Computed values

Within r²SCAN+SOC, Pt3Sn4 (space group C2/m) is found to have a theoretical band gap of 0.00 eV.
ordered Cd$_{0.5}$Zn$_{0.5}$Se$_{0.5}$Te$_{0.5}$ (space group #25) (biaxially strained by +2% in the (001) plane) was studied in GGA-PBEsol, where its strain energy per atom equals 3.375 meV atom⁻¹ and its ⟨σ$_{∥}$⟩ (tension positive) equals 1.021 GPa.
SrNbNO$_{2}$ (space group #108) (-1% axial strain in the [110] direction) was studied in EV93, where its theoretical band gap equals 1.70 eV. In the lab, unstrained SrNbNO2 (perovskite, I4/mcm) shows a band gap of 1.8 eV (powder, UV-vis diffuse reflectance spectroscopy).
Within GGA-PBEsol, B$_{2}$NP (space group #156) (biaxially strained by +1% in the (10$\bar{1}$0) plane) is found to have a lowest zone-centre optic mode frequency (negative when imaginary) of 269.6 1/cm.
Ba4Pd4TeSe3 (space group Imm2) was studied in HSE, where its enthalpy of formation equals -1.49 eV per atom.
Within vdW-DF3-opt1, ZrRhPdCu (space group Pmmm) is found to have an enthalpy of formation of -0.66 eV per atom.
Within GGA-PBEsol, tetragonal RbLi2BN2 (space group I4/mmm) is found to have a static relative permittivity of 11.0.
Within HSE, ordered ZnS$_{0.5}$Se$_{0.5}$ (space group #122) (biaxially strained by +1% in the (110) plane) is found to have a theoretical smallest direct gap of 2.669 eV, a strain energy per atom of 1.733 meV atom⁻¹ and a ⟨σ$_{∥}$⟩ (tension positive) of 1.281 GPa.